First-principles data

La₄FeSb₂Se₁₀ [Pbcm, orthorhombic]
functional: HSEsol
calculated band gap: 1.66 eV

alpha-MgH2 [P42/mnm], on the r2SCAN structure
functional: mBJ
calculated least direct gap: 6.55 eV

monoclinic dicopper tin trisulfide
functional: GGA-PBE
remark: without LO-TO splitting
top optical phonon: 330 cm-1

zincblende silver monoiodide, on the r2SCAN+rVV10 structure
functional: r2SCAN with spin-orbit coupling, by independent particles and with the shift to HSE06's gap, at 589 nm
refractive index: 2.30
birefringence: 0.000
observed: refractive index = 2.22 (sphalerite, at 589 nm); AgI (iodyrite, P63mc): size of the birefringence = 0.01 (single crystal, at 589 nm)

NdTe₂ (neodymium ditelluride) [P4/nmm, tetragonal]
functional: r2SCANh
lattice constant a: 4.501 Å
lattice constant c: 9.162 Å
observed: a = 4.413, c = 9.026 Å (diffraction)

NaH₃Se₂O₆ (sodium trihydrogen selenite) [P2₁/c, monoclinic]
functional: r2SCAN0
calculated band gap: 7.01 eV
observed: optical gap = 4.95 eV (α, single crystal, 293 K, optical absorption edge)

strontium magnesium tin selenide SrMgSnSe₄ [Fdd2, orthorhombic], on the r2SCAN+rVV10 structure
functional: LC-ωPBE
calculated band gap: 7.48 eV
observed: SrMgSnSe4 (orthorhombic): band gap = 1.8 eV

lithium ytterbium tungsten oxide LiYbW₂O₈ [P2/c, monoclinic]
functional: PBE0
lattice constant a: 4.954 Å
lattice constant b: 5.922 Å
lattice constant c: 10.866 Å
cell angle β: 114.92 degrees